Crystal & Symmetry & Theory & Bulk modulus [GPa] & experiment \\
\hline
SnGeSe2 & Pmc21 & r2SCAN+rVV10 & 30 & - \\
Ca$_{3}$Ru$_{2}$O$_{9}$ & P$\bar{1}$ & DFT (r2SCAN) & 64 & - \\
Sn5Te6 & R-3m & DFT (r2SCAN) & 29 & - \\
Zr$_{2}$Co$_{2}$Zn & Immm & r2SCAN+rVV10 & 145 & - \\
L12 Pt$_{3}$Pb & Pm$\bar{3}$m & DFT (PBEsol) & 204 & - \\
NbRhP & Pnma & r2SCAN+rVV10 & 253 & - \\
GeSi$_{3}$ & I$\bar{4}$2d & DFT (r2SCAN) & 91 & - \\
pyrochlore Y$_{2}$Ti$_{2}$O$_{7}$ & - & r2SCAN+rVV10 & 207 & bulk modulus = 204 GPa (high-pressure X-ray diffraction) \\
Sc3CoC4 & Immm & DFT (r2SCAN) & 183 & - \\
BaLaGa3O7 & Cmm2 & DFT (r2SCAN) & 105 & - \\
MgSn3 & Pm-3m & DFT (r2SCAN) & 51 & - \\
LiMnN2 & I-42d & DFT (r2SCAN) & 98 & - \\